DFT results

| Formula | Symmetry | System | Functional | Remark | Result | experimental value |
|---|---|---|---|---|---|---|
| PtAl4 | I4/m, tetragonal | - | WC | - | near-Fermi-level density of states (DOS, window half-width ≈ 0.2 eV) 0.377 states/eV per atom | - |
| RbKBrI | P4/mmm, tetragonal | under biaxial strain of +3.6% in the (001) plane, other dimensions fixed | PBE | - | theoretical minimum direct band gap 3.814 eV | - |
| FeNiO2 | P4/mmm | - | PBE | - | volumetric mass density 6.323 g/cc; avg. NN distance rNN 2.091 angstrom | - |
| PbSnO3 | Pm-3m | on the lattice of PbTiO3 | PBEsol | - | Hill shear modulus 117.5 GPa; Young's modulus (Voigt–Reuss–Hill average) 308.1 GPa; C11 486.1 GPa; C12 164.9 GPa; C44 95.13 GPa | - |
| In4O3 | P2_1/m, monoclinic | - | PBE+D3(BJ) | - | formation energy -1.0 eV/atom | - |
| LaLuAl2O6 | I-42m, tetragonal | - | MACE-MPA-0+D3(BJ) (machine-learned potential) | - | V/N 10 Å3/atom | - |
| ZrZn2In | P4/mmm, tetragonal | - | MACE-MPA-0 (machine-learned potential) | - | C44 70.80 GPa; Poisson's ratio νH in the Hill approximation 0.241; longitudinal wave velocity of the polycrystalline aggregate 4.834 km/s; transverse sound velocity vt of the polycrystalline aggregate 2.825 km/s; elastic Debye temperature θD 353.0 K | - |
| NbPtSi2 | Pmmm, orthorhombic | - | PBEsol | - | V/N 14 Å3/atom | - |
| Nb2MoVSe8 | Pm, monoclinic | - | PBEsol | doubtful | V/N 20 Å3/atom | - |
| SrAg2Si2 | I4/mmm, tetragonal | +2% (001) biaxial strain | r2SCAN | doubtful | strain energy Es 5.728 meV per atom | - |
| Ba2TiSnO6 | P4/mmm, tetragonal | at a pressure of 16 GPa | PBE+U | - | theoretical energy gap 3.1 eV | - |
| KLaZr2O6 | Pmm2 | - | SevenNet-0 (machine-learned potential) | - | V/N 15 Å3/atom | - |
| CsLiZnF4 | P4/mmm, tetragonal | at a pressure of 2 GPa | HSE06@PBE | - | theoretical energy gap 6.4 eV | - |
| K3LaI6 | Fm-3m, cubic | - | PBEsol | - | lowest optical-branch frequency at the BZ center (negative for an imaginary mode) -50.52 cm-1 | - |
| HfZr2Ga | Fm-3m, cubic | - | PET-OMat-S (machine-learned potential) | without LO-TO splitting | ω_max(Γ) 165 cm-1 | - |
| MnSi | Pm-3m | - | LDA | - | V/N 10 Å3/atom | MnSi (P213): volume 11.82 Å³/atom (diffraction) |
| LiAlS2 | P3m1 | - | SevenNet-l3i5 (machine-learned potential) | - | lowest optical-branch frequency at the BZ center (negative for an imaginary mode) 27.70 cm-1 | - |
| VO2(R) | - | uniaxially strained by +2.4% along [001] | PBEsol | - | near-Fermi-level density of states (DOS, window half-width ≈ 0.2 eV) 0.525 states/eV per atom; spin polarisation in the vicinity of the Fermi level 95.59 %; largest on-site spin moment 1.037 Bohr magnetons; strain energy Es 5.899 meV per atom; σ_uniaxial (tensile > 0) 8.275 GPa | - |
| Rb2V6O13 | C2/m | - | r2SCAN | - | theoretical gap between occupied and unoccupied bands at the sampled k-points (may overestimate the band gap, reported as 0 below 0.1 eV) 0.36 eV | - |
| h-BN | P63/mmc | - | rev-vdW-DF2 | - | V/N 9 Å3/atom | volume 9.04 Å³/atom (diffraction) |
| bromellite (BeO) | - | +0.5% (0001) biaxial strain | HSE06@PBE | - | theoretical energy gap 9.4 eV | unstrained BeO (wurtzite, P63mc): band gap 10.6 eV |
| CsLiMoSe4 | F-43m, cubic | - | r2SCAN0 | - | theoretical minimum direct band gap 2.762 eV | - |
| NbWCN | Pmma, orthorhombic | under biaxial strain of -4.5% in the (001) plane, other dimensions fixed | r2SCAN | - | near-Fermi-level density of states (DOS, window half-width ≈ 0.2 eV) 0.180 states/eV per atom; average of the two in-plane principal stresses (tension taken as positive) -47.52 GPa | - |
| TiNbO4 | I-4m2, tetragonal | - | r2SCAN | doubtful: it includes the strain energy of another functional's geometry | formation energy -3.0 eV/atom | - |